Simulation summary

With r2SCAN+D3(BJ), we obtain for monoclinic Hf₂TeSeH₂I₂ in Pm an atomic volume of 21.8 Å³/atom.
With hybrid DFT (HSE06), we obtain for a neutral Ge interstitial in Y2Pt4Ge3Si in P-4m2 (30-atom cell, from the pure elements) (remark: doubtful: it includes the strain energy of another functional's geometry) a defect formation energy of 2.17 eV.
With DFT-LDA, we obtain for the (112̄0) surface plane of rhombohedral Ti₂InN in R3m (9.1 Å thick) a workfunction of 3.65 eV.
Calculations on orthorhombic InAlS₃ in Cmc2₁ with PET-OMat-S+D3(BJ) (machine-learned potential) yield a minimum optical phonon frequency ω_min at the Γ point (imaginary modes negative) of 42.20 1/cm.
Calculations on the (100) surface plane of tetragonal LaBiO₂Te in I4mm (6.1 Å thick) with BEEF-vdW yield a valence band maximum below the vacuum level of 4.67 eV.
Calculations on the (001) surface of SrRh2As2 in P21/c (8.4 Å film) with hybrid DFT (HSE06) yield a mean density of states in a window of roughly ±0.2 eV centred on E_F of 0.183 states/eV per atom.
Calculations on orthorhombic Ag₃AuSn₄ in Cmce with SevenNet-l3i5 (machine-learned potential) yield an atomic volume of 23.8 Å³/atom.
With EV93, we obtain for a Zn dopant on an In site in orthorhombic ordered In₀.₅Al₀.₅BP₂ in Pmm2 (1 of 4 replaced) (remark: doubtful: the k-points may have missed a band edge, or a crossing of bands) a calculated largest E_g near the Fermi energy of 0.583 eV.
Calculations on the (100) surface plane of tetragonal TiPt₃ in I4/mmm (7.8 Å thick) with HISS yield a workfunction of 4.76 eV. In experiments on TiPt3 (Pm-3m), the work function is 5.02 eV (single crystal, (111) face, ultraviolet photoelectron spectroscopy).
Calculations on a neutral vacant La site in monoclinic LaRuSn in C2/m (36-atom supercell) with rev-vdW-DF2 yield a mean density of states in a window of roughly ±0.4 eV centred on E_F of 0.656 states/eV per atom.
Calculations on Sn substituting for Ge in Hf3Ti2Ge3 in P63/mcm (1 in 12) with DFT (r2SCAN) yield an a-axis lattice constant of 7.841 Å, a length of lattice vector c of 5.353 Å, an average distance from the impurity site to the 11 nearest atoms of 2.897 Å and a relative variation of the volume per atom of 1.381 %.
With hybrid DFT (HSE06), we obtain for triclinic Cd₂CoAs₂O₈ in P1̄ a calculated band gap of 2.62 eV.
With r2SCAN+SOC, we obtain for a Sr dopant on a La site (site 2 of 2) in tetragonal La₅GaTe₈ in I4̄ (1 of 10 replaced) (remark: doubtful: it includes the strain energy of another functional's geometry) a substitution energy E_sub of 1.01 eV.
With r2SCAN+SOC, we obtain for a Hg dopant on an Al site (next to 3 Al and 8 Cu) in eta2-AlCu in C2/m (doped with 5% mercury) a mean density of states in a window of roughly ±0.4 eV centred on E_F of 0.210 states/eV per atom.
With PBEsol+SOC, we obtain for cubic Se (selenium) in Pm3̄m a mean density of states in a window of roughly ±0.4 eV centred on E_F of 0.520 states/eV per atom.
Calculations on neutral antisite Cu on the Ge sublattice (site 1 of 3) in tetragonal Ca₂Cu₃AlGe₄ in P4̄m2 (30-atom supercell) with DFT (r2SCAN) yield a mean density of states in a window of roughly ±0.4 eV centred on E_F of 0.263 states/eV per atom.
Calculations on monoclinic CsMgInAs₂ in C2/m with vdW-DF-cx yield a calculated band gap of 0.67 eV.
Calculations on monoclinic NiCu₃Al₂ in C2/m with DFT (PBEsol) yield an a-axis lattice constant of 4.598 Å, a cell parameter along the b axis of 2.654 Å, a length of lattice vector c of 12.18 Å, a volumetric mass density of 6.774 g/cm^3, a nearest-neighbor distance averaged over all atoms of 2.526 Å and an average bond length from Ni to its 12 closest atoms of 2.569 Å.
Calculations on the (112̄0) surface plane of rhombohedral ordered Ga₀.₇₅Al₀.₂₅P₀.₅Sb₀.₅ in R3m (10.2 Å thick) with DFT (PBEsol) yield a calculated minimum direct band gap of 0.697 eV.
Calculations on the (100) surface plane of tetragonal ordered Sn₀.₅Ge₃.₅C in I4̄m2 (3.7 Å thick) with DFT (r2SCAN) (remark: doubtful) yield a mean density of states in a window of roughly ±0.2 eV centred on E_F of 0.200 states/eV per atom.
Calculations on Ta4WC5 in C2/m with DFT (r2SCAN) yield a mean density of states in a window of roughly ±0.2 eV centred on E_F of 0.314 states/eV per atom.
Calculations on a Bi dopant on a Nb site in trigonal Cr₂Ti₃NbN₆ in P3m1 (1 of 4 replaced) with DFT (r2SCAN) yield a mean density of states in a window of roughly ±0.4 eV centred on E_F of 0.321 states/eV per atom, a spin polarisation of the electronic states near the Fermi level of -13.88 %, a total magnetic moment per cell of 18.15 μB and a largest atomic spin magnetic moment of 2.517 μB.
Calculations on tetragonal V₃Te₂ in I4/mmm with SOGGA yield a mean density of states in a window of roughly ±0.4 eV centred on E_F of 0.724 states/eV per atom.
With hybrid DFT (HSE06), we obtain for the (112̄0) surface plane of rhombohedral NaYSSe in R3m (4.0 Å thick) a specific surface energy of 0.62 J/m^2.